Simulation summary

1. Sr2Pt4AgBi3 (#115): r2SCAN cell volume per atom 25 Å³ per atom
2. GeBi2Se2Te2 (R-3m), at 2 GPa: LDA cell volume per atom 26 Å³ per atom
3. Ag5Pd3Al (#44): EAM (force field) cell volume per atom 16 Å³ per atom
4. B7N3P3As (#44): HSE06 cell volume per atom 9 Å³ per atom
5. Zr3Co2Cu3 (#189), under uniaxial strain of -2.25% in the [0001] direction: r2SCAN cell volume per atom 16 Å³ per atom
6. NbNiSi3 (#65), under uniaxial strain of +0.8% in the [001] direction: HSE06 cell volume per atom 14 Å³ per atom
7. Na2TlPO4 (#121): SevenNet-l3i5 (machine-learned potential) cell volume per atom 15 Å³ per atom
8. Ag3TiF7 (R3m): PBEsol cell volume per atom 13 Å³ per atom
9. NbAg2 (#71): vdW-DF2 cell volume per atom 19 Å³ per atom
10. Mo6SnPb (#200), under biaxial strain of +0.75% in the (001) plane: PBEsol cell volume per atom 17 Å³ per atom
11. CoSCl (#12): r2SCAN+rVV10 cell volume per atom 18 Å³ per atom
12. La2IrO5 (#87): MACE-MPA-0 (machine-learned potential) cell volume per atom 15 Å³ per atom
13. ZrNbCu2Sn4 (#35), P4mm-type ordering: r2SCAN cell volume per atom 19 Å³ per atom
14. PuSi3 (#123): MACE-MPA-0 (machine-learned potential) cell volume per atom 16 Å³ per atom
15. Bi3Se4 (#166), at 0.5 GPa: r2SCAN+D3(BJ) cell volume per atom 29 Å³ per atom [experiment: Bi3Se4 (R-3m) at ambient pressure: volume = 29.67 Å³/atom (diffraction)]
16. CsSrBi (#129), at 2 GPa: PBEsol+D3(BJ) cell volume per atom 41 Å³ per atom
17. Ti4AlN3 (P63/mmc), +2% biaxial strain in the (10-10) plane: r2SCAN+D3(BJ) cell volume per atom 11 Å³ per atom [experiment: unstrained Ti4AlN3 (P63/mmc): volume = 11.33 Å³/atom (diffraction)]
18. Ca4N2ClI (R-3m): BLYP cell volume per atom 22 Å³ per atom
19. In5GaN5As (#8), under biaxial strain of -2% in the (001) plane: PBEsol cell volume per atom 16 Å³ per atom
20. Fe5NiSi2 (#115): SevenNet-l3i5 (machine-learned potential) cell volume per atom 11 Å³ per atom
21. Hf4GaS8 (#216): r2SCAN cell volume per atom 22 Å³ per atom
22. K2PdHg2Cl8 (C2/m), +1.5% biaxial strain in the (100) plane: r2SCAN cell volume per atom 28 Å³ per atom
23. Cd2SSe (P3m1): r2SCAN cell volume per atom 27 Å³ per atom
24. Bi2TeO6 (#64), under biaxial strain of -3% in the (100) plane: r2SCAN cell volume per atom 13 Å³ per atom
25. ScBiO3 (#9), at 5 GPa: PBEsol cell volume per atom 13 Å³ per atom [experiment: ScBiO3 (C2) at ambient pressure: volume = 13.73 Å³/atom (diffraction)]
26. C6H10Cl4N4Pt (P-1), at 2 GPa: r2SCAN+D3(BJ) cell volume per atom 11 Å³ per atom [experiment: C6H10Cl4N4Pt (P-1) at ambient pressure: volume = 12.15 Å³/atom (293 K, diffraction)]
27. Nb8Re (#139), at 8 GPa: PBEsol cell volume per atom 16 Å³ per atom
28. RhIn2 (#140): SCAN+rVV10 cell volume per atom 20 Å³ per atom
29. Ga4Al3In3P4Sb6 (#8), at 3 GPa: r2SCAN cell volume per atom 26 Å³ per atom
30. PtAu15 (#187): PBEsol cell volume per atom 17 Å³ per atom
31. selenospinel CuRh2Se4: r2SCAN cell volume per atom 20 Å³ per atom
32. PdFe5B2 (#71), FM: r2SCAN cell volume per atom 11 Å³ per atom